Simulation summary

| Crystal | Space group | Functional | Result | expt. |
|---|---|---|---|---|
| GdRh2Si2 | I4/mmm | rVV10 | Gd spin moment 7.01 μB | - |
| Ba2GdInTe5 | Cmc21 | BEEF-vdW | Gd spin moment 6.90 μB | - |
| GdIr2 | Fd-3m | vdW-DF-cx | Gd spin moment 6.97 μB | - |
| hexagonal Laves phase GdRu2 | - | r2SCAN0 | Gd spin moment 7.36 μB; Ru spin moment 1.27 μB | - |
| LiGdF4 | I41/a | r2SCAN0 | Gd spin moment 6.90 μB | - |
| GdAlO3 perovskite | Pnma | BLYP | Gd spin moment 6.80 μB | ordered moment = 6.1 μB (for Gd, below 0.83 of the Néel temperature, neutron diffraction) |
| GdPd | Cmcm | r2SCAN+D3 | Gd spin moment 7.12 μB | - |
| C15 GdPt2 | - | DFT (PBEsol) | Gd spin moment 6.93 μB | - |
| CsGdHgSe3 | Cmcm | r2SCAN+D4 | Gd spin moment 6.99 μB | - |
| GdPdBi | F-43m | LAK | Gd spin moment 7.09 μB | - |
| K3GdF6 | P21/c | rVV10 | Gd spin moment 6.78 μB | - |
| orthorhombic gadolinium scandate | - | BEEF-vdW | Gd spin moment 6.82 μB | - |
| C15 GdFe2 | Fd-3m | HSE06+D3 | Gd spin moment 7.74 μB; Fe spin moment 2.91 μB | - |
| gadolinium cuprate | I4/mmm | revPBE+D3 | Gd spin moment 6.78 μB; Cu spin moment 0.00 μB | - |
| CsGdCdSe3 | Cmcm | PBE+D3 | Gd spin moment 6.89 μB | - |
| Gd5Si3 | P63/mcm | HSE06 hybrid DFT | Gd spin moment 7.32 μB | - |
| gadolinium vanadate | I41/amd | r2SCAN+rVV10 | Gd spin moment 6.87 μB | - |
| huntite-type gadolinium iron borate | - | r2SCAN meta-GGA | Gd spin moment 6.90 μB; Fe spin moment 3.95 μB | - |
| GdAg2 | I4/mmm | r2SCAN meta-GGA | Gd spin moment 7.15 μB | - |
| gadolinium gallium garnet | Ia-3d | vdW-DF3-opt2 | Gd spin moment 6.83 μB | - |
| gadolinium orthoferrite | Pnma | B3LYP | Gd spin moment 6.86 μB; Fe spin moment 3.92 μB | - |
| GdAgGe | P-62m | LAK | Gd spin moment 7.11 μB | - |
| GdCd4O(BO3)3 | Cm | DFT (PBE) | Gd spin moment 6.78 μB | - |
| GdB6 | Pm-3m | r2SCAN meta-GGA | Gd spin moment 6.97 μB | ordered moment = 6.9 μB (for Gd, by neutron diffraction) |